Calculated properties

We ran MGGAC on tetragonal Cr-Rh compound CrRh4 (#87) and found that its total magnetic moment per atom is 0.35 μ_B/atom.
When MgGeN2 (I-42d) (-1.2% biaxial strain in the (110) plane) is calculated with DFT-PBEsol, the E_strain is 3.017 meV/atom and the direction-averaged in-plane stress σip (positive for tension) is -3.352 GPa.
We ran DFT (r2SCAN) on trigonal ordered Sn0.25Si1.25Ge0.5C (#156) (remark: without LO-TO splitting) and found that its highest phonon wavenumber at q = 0 (without LO–TO splitting) is 813 cm-1.
We ran DFT (r2SCAN) on tetragonal Br2Cl2Cs2Sn (#139) (remark: without LO-TO splitting) and found that its highest phonon wavenumber at q = 0 (without LO–TO splitting) is 120 cm-1.
When rhombohedral scandium zinc oxide (Sc2ZnO4) (#160) (at 12 GPa) is calculated with AM05, the calculated direct band gap is 3.273 eV.
We ran DFT (r2SCAN) on rhombohedral Co-Pd-Ni compound CoPdNi2 (#160) (+2.4% equibiaxial strain in (0001)) and found that its calculated VBM–CBM gap is 0.00 eV.
We ran DFT-PBEsol on rhombohedral mercury sulfide (HgS) (#160) and found that its cell volume per atom is 25.4 A^3/atom. Experimentally, HgS (F-43m) has a volume of 25.05 Å³/atom (diffraction).
We ran DFT (r2SCAN) on monoclinic BrHINa (#6) and found that its cell volume per atom is 31.5 A^3/atom.
We ran DFT-PBEsol on rhombohedral strontium silver lead chloride (SrAg2PbCl6) (#148) (at 4.5 GPa) and found that its calculated direct band gap is 3.298 eV.
We ran hybrid DFT (HSE06) on Mo2W5 (R-3m) and found that its DOS within ~0.2 eV of EF is 0.368 states/eV per atom.
We ran BEEF-vdW on hexagonal zirconium niobium carbide (Zr2NbC) (#187) and found that its calculated VBM–CBM gap is 0.00 eV.
We ran hybrid DFT (HSE06) on cubic vanadium iridium silicide (VIrSi) (#216) and found that its formation energy per atom is -0.83 eV per atom.
When tetragonal GeLaNPd (#129) is calculated with rev-vdW-DF2, the cell volume per atom is 17.5 A^3/atom.
We ran DFT-PBEsol on yuanjiangite (AuSn) ([0001] axis strained uniaxially by +1%) and found that its cell volume per atom is 22.6 A^3/atom. In experiments on unstrained AuSn (P63/mmc), the volume is 22.35 Å³/atom (diffraction).
We ran r2SCAN+D3(BJ) on monoclinic Se4SnTe (#12) and found that its ρ is 5.766 g/cc, its avg. NN distance rNN is 2.738 Å, its lattice parameter a is 14.11 Å, its b-axis length is 3.885 Å, its lattice parameter c is 6.713 Å and its angle β between the conventional lattice vectors a and c is 118.4 degrees.
We ran HISS on B3Al2N3P2 (R3m) and found that its calculated VBM–CBM gap is 0.00 eV.